Calculations on Li2GeO3 [Cmc21] with HSE06+D3 yield a lattice constant a of 9.475 Å, a lattice constant b of 5.378 Å and a lattice constant c of 4.790 Å. Experimentally, Li2GeO3 (Cmc21) has a = 9.634, b = 5.481, c = 4.843 Å (diffraction, on the paper's own axes).
Calculations on olivine-type Mg₂GeSe₄ with vdW-DF2 yield a lattice constant a of 13.894 Å, a lattice constant b of 8.073 Å and a lattice constant c of 6.537 Å.
With revPBE+D3, we obtain for carlinite (Tl₂S) a lattice constant a of 12.303 Å and a lattice constant c of 18.003 Å. Measurements on Tl2S (R3) find a = 12.12, c = 18.175 Å (carlinite).
Calculations on CdI2-type CoI₂ with PBE yield a lattice constant a of 3.889 Å and a lattice constant c of 7.382 Å. In the lab, it shows a = 3.96 Å.
With HSE06, we obtain for α-TeO₂ [P4₁2₁2] a lattice constant a of 4.886 Å and a lattice constant c of 7.719 Å. Experimentally, TeO2 (P41212) has a = 4.81, c = 7.613 Å (paratellurite, tetragonal).
Calculations on Heusler Cu₂MnIn with PBEsol yield a lattice constant a of 6.089 Å. Measurements on Cu2MnIn (Fm-3m) find a = 6.217 Å (diffraction).
Calculations on the Sc-Ag compound ScAg₂ [I4/mmm] with BLYP yield a lattice constant a of 3.647 Å and a lattice constant c of 9.044 Å. Measurements on it find a = 3.519, c = 8.992 Å (MoSi2 type).
With B3LYP, we obtain for the cesium dysprosium cadmium selenide CsDyCdSe₃ [Cmcm] a lattice constant a of 4.356 Å, a lattice constant b of 16.630 Å and a lattice constant c of 11.379 Å. When it is measured, a = 4.242, b = 15.827, c = 11.083 Å (153 K, diffraction, on the paper's own axes).
With HSE06, we obtain for MnSiO₃ clinopyroxene a lattice constant a of 9.555 Å, a lattice constant b of 9.341 Å, a lattice constant c of 5.376 Å and a cell angle β of 101.73 degrees.
Calculations on C15 LaPt2 [Fd-3m] with B3LYP yield a lattice constant a of 7.951 Å. In experiments on it, a = 7.776 Å (C15).
Calculations on CdI2-type MgI₂ with r2SCAN0 yield a lattice constant a of 4.171 Å and a lattice constant c of 7.170 Å. Experiment gives it a = 4.14, c = 6.9 Å (CdI2 type).
With vdW-DF2, we obtain for rock-salt SrO a lattice constant a of 5.267 Å. In the lab, it shows a = 5.14 Å.
Calculations on B20 RuGe [P2₁3] with PBE+D3 yield a lattice constant a of 4.838 Å. Experiment gives it a = 4.847 Å (X-ray diffraction).
With BEEF-vdW, we obtain for Y5Pb3 [P63/mcm] a lattice constant a of 9.105 Å and a lattice constant c of 6.655 Å.
Calculations on the cesium osmium oxide CsOs₂O₆ [Fd3̄m] with vdW-DF3-opt2 yield a lattice constant a of 10.178 Å. Experiment gives it a = 10.149 Å (β-pyrochlore).
Calculations on demicheleite-(Br) (BiSBr) with revPBE (remark: it relaxed far from the starting structure) yield a lattice constant a of 9.126 Å, a lattice constant b of 4.170 Å and a lattice constant c of 12.954 Å. Measurements on it find a = 8.155, b = 4.064, c = 9.86 Å (powder X-ray diffraction, on the paper's own axes).
With AM05, we obtain for the rubidium copper zirconium sulfide RbCuZrS₃ [Cmcm] a lattice constant a of 3.729 Å, a lattice constant b of 14.816 Å and a lattice constant c of 9.701 Å. Measurements on it find a = 3.76 Å (single crystal, 293 K, single-crystal X-ray diffraction, on the paper's own axes).
Calculations on AlB2-type TbB₂ with PBE0 yield a lattice constant a of 3.298 Å and a lattice constant c of 3.883 Å. In the lab, TbB2 (P6/mmm) shows a = 3.28, c = 3.86 Å (hexagonal).
With AM05, we obtain for berndtite (SnS₂) [P3̄m1] (remark: it relaxed far from the starting structure) a lattice constant a of 3.653 Å and a lattice constant c of 10.131 Å. As measured, it has a = 3.648, c = 5.899 Å (hexagonal).
With rev-vdW-DF2, we obtain for the chromium fluoride CrF₂ [P2₁/c] a lattice constant a of 3.639 Å, a lattice constant b of 4.642 Å, a lattice constant c of 5.492 Å and a cell angle β of 121.04 degrees. In the lab, it shows a = 3.513, b = 4.713, c = 5.565 Å (293 K, powder XRD, on the paper's own axes).
With BLYP, we obtain for the Hf-Au compound HfAu₂ [I4/mmm] a lattice constant a of 3.663 Å and a lattice constant c of 8.865 Å. As measured, it has a = 3.52 Å (MoSi2 type).
Calculations on fluorite-type TbO₂ (4f states included as valence states) with PBE0 yield a lattice constant a of 5.217 Å. As measured, it has a = 5.22 Å (fluorite type).
Calculations on half-Heusler HfNiSn with vdW-DF-cx yield a lattice constant a of 6.044 Å. Experiment gives it a = 6.08 Å (half-Heusler, synchrotron powder XRD).
Calculations on KB₃O₅ [P2₁/c] with r2SCAN+rVV10 yield a lattice constant a of 9.187 Å, a lattice constant b of 6.615 Å, a lattice constant c of 21.006 Å and a cell angle β of 94.72 degrees.